First-principles data

With r²SCAN+rVV10, we obtain for NaBeAs [P4/nmm] an atomic volume of 17.0 A^3/atom. When NaBeAs (P63/mmc) is measured, the volume is 18.85 Å³/atom (diffraction).
Calculations on GaPSi3 [Cc] with r²SCAN yield a formation enthalpy of -0.11 eV/atom.
Calculations on Rb2NiH6 [Fm-3m] with DD-r²SCANH with spin-orbit coupling yield a DD-r²SCANH Eg(min. direct) − Eg(fundamental) of 0.00 eV.
Calculations on vacancy-ordered double perovskite cesium chloroplatinate [Fm-3m] with r²SCAN+rVV10 yield a calculated density of 4.29 g/cm³, an energy above the convex hull of competing phases of -194 meV/atom and a cohesive energy of 3.32 eV/atom. When it is measured, the density is 4.197 g/cm³.
With r²SCAN, we obtain for Cs2F6GeHg [Fm-3m] a calculated density of 5.06 g/cm³, an energy above the convex hull of competing phases of 74 meV/atom and a cohesive energy of 3.74 eV/atom.
Calculations on CuNa4O4 [C2/m] with r²SCAN yield a net magnetic moment μ of 0.11 μB per atom.
With r²SCAN+U, we obtain for Co2FO4P [P-1] a maximum spin polarization of the current over all directions of 0.0 %, a max. AM spin splitting of 0.00 eV and an avg. altermagnetic splitting ΔE_avg of 0.000 eV.
Calculations on AuNaSe2 [P2_1/c] with r²SCAN+rVV10 yield an atomic volume of 23.6 A^3/atom. As measured, it has a volume of 23.74 Å³/atom (diffraction).
Calculations on Cs5GdO4 [Cm] with GGA-PBE yield a calculated density of 4.86 g/cm³, an energy above the convex hull of competing phases of -11 meV/atom and a cohesive energy of 3.60 eV/atom.
With PBEsol+DMFT at 600 K, we obtain for Be2La2MnO7 [P2_12_12] (double counting: following, kelvin: 600) a magnetic-ion share of the DOS at whichever edge of that gap has the smaller share of 60 %.
Calculations on Ba3BeO3Te [P63/mmc] with GGA-PBE yield a formation enthalpy of -2.43 eV/atom.
With PBEsol+DMFT at 600 K with a fixed double counting, we obtain for MnFeGe2 [P21] (double counting: fixed, kelvin: 600) a share of the density of states projected onto magnetic ions at the poorer gap edge in dynamical mean-field theory (0 if there is no gap or a wide band sets it) of 0.0 %.
With a test of r²SCAN+U's magnetic order (no splitting calculated), we obtain for CrF5Mn [C2/c] a mean AM spin splitting at the HSE06 level of 0.000 eV.
Calculations on CoFe2Mn [F-43m] with GGA-PBE yield a formation enthalpy of 0.04 eV/atom.
With r²SCAN+D4, we obtain for NH3BH3 (borazane) [Cmc2_1] a calculated density of 0.85 g/cm³ and an energy above the convex hull of competing phases of 52 meV/atom. In experiments on NH3BH3 (I4mm), the density is 0.74 g/cm³.
Calculations on Mg2BN2Cl [Imm2] with HSE yield a computed band gap of 4.86 eV.